Cs3TaO8 (I-42m): calculated and measured properties

Lattice constant a. In the lab it is 7.38 Å (K3CrO8 type) and 7.394 Å (powder X-ray diffraction). Calculations give 7.243 Å with LDA, 7.442 Å with r²SCAN and 7.378 Å with PBEsol.

Lattice constant c. In the lab it is 8.343 Å (powder X-ray diffraction) and 8.36 Å (K3CrO8 type). Calculations give 8.291 Å with r²SCAN, 7.927 Å with LDA and 8.199 Å with PBEsol.

Highest zone-center phonon (calculated without LO-TO splitting). Experiment gives 830 cm⁻¹ (powder, room-temperature Raman). Calculations give 882 cm⁻¹ with PET-OMAD-S (machine-learned potential), 898 cm⁻¹ with r²SCAN and 900.5 cm⁻¹ with PBEsol.